Calculated properties

Within DFT-LDA, Zn<sub>2</sub>Ta in Cmmm, #65 is found to have a DOS within ~0.2 eV of E<sub>F</sub> of 0.298 states/eV per atom. Experiment gives BaAg2S2 (P-3m1) a volume of 23.97 Å³/atom (diffraction). BaAg2S2 in P-3m1 was studied in DFT (PBE), where its cell volume per atom equals 24.5 Å³/atom.